Computed values

compound, symmetry, case, functional, remark, result, measured
Pt3Al, Pm-3m, -, CHGNet 0.3.0 (machine-learned potential), without LO-TO splitting, highest phonon wavenumber at q = 0 (without LO–TO splitting) 194 cm^-1, -
thortveitite (scandium disilicate), -, -, BEEF-vdW, -, cell volume per atom 12 Å³/atom, volume = 11.47 Å³/atom (diffraction)
Ni2HfGe2, I4/mmm, -, optB88-vdW, -, ΔH_f -0.4 eV atom⁻¹, -
Zn6SSe2Te3, Pm, -, DFT-PBEsol, -, calculated E_gap 0.9 eV, -
rock-salt indium monoselenide, -, +3% uniaxial deformation along [001], rev-vdW-DF2, -, density of states within about 0.2 eV of the Fermi energy 0.449 states/eV per atom; mean magnitude of the group velocity on the Fermi surface 8.849 10⁵ m/s; elastic strain energy 2.290 meV/atom; uniaxial normal stress (compression negative) 0.706 GPa, -
AgAl3As2Se2, P-4m2, -, DFT-r2SCAN, -, ΔH_f -0.7 eV atom⁻¹, -
chalcopyrite magnesium germanium phosphide, -, -, DFT-r2SCAN, -, ΔH_f -0.4 eV atom⁻¹, -
K2SnMg2Te4, C2/m, -, DFT-PBEsol, -, cell volume per atom 34 Å³/atom, -
Lu4Se5S, Pm, -, DFT-PBEsol, -, static ε_r 15, -
GaAl2As3, C222, -, vdW-DF3-opt2, -, cell volume per atom 23 Å³/atom, -
Na2PbGeTe2Se2, Fmm2, -, DFT-r2SCAN, -, cell volume per atom 29 Å³/atom, -
YSc4InN6, Pm, -, PET-MAD-S 1.6 (machine-learned potential), -, S-wave velocity of the polycrystalline material 4.976 km/s; θ_D from elastic constants 712.5 K, -